DFT results

Crystal	Symmetry	Case	Theory	Remark	Result	lab value
orthorhombic S₂Si	-	-	OFR2	-	formation enthalpy -0.7 eV per atom	formation enthalpy = -250 kJ/mol, or -0.88 eV/atom (298 K, thermochemical tables)
Co2FeSi	Fm-3m	-	r²SCAN	-	spin contribution to the Co magnetic moment 1.54 Bohr magnetons; spin contribution to the Fe magnetic moment 3.10 Bohr magnetons	ordered moment = 1.2 μB (L2_1 full Heusler, for Co, 300 K, XMCD at L2), ordered moment = 2.6 μB (L2_1 full Heusler, for Fe, 300 K, XMCD at L2)
pyrophanite (MnO₃Ti)	R-3	lattice parameters and atomic positions from r2SCAN+U	HISS	-	theoretical E_gap 4.4 eV	-
NaS₂Yb	R-3m	-	vdW-DF-cx	in its own antiferromagnetic order	magnetic moment per atom 0.0 μB per atom	saturation moment per atom = 0.4 μB (in a saturating field, in the basal plane, high-field magnetization)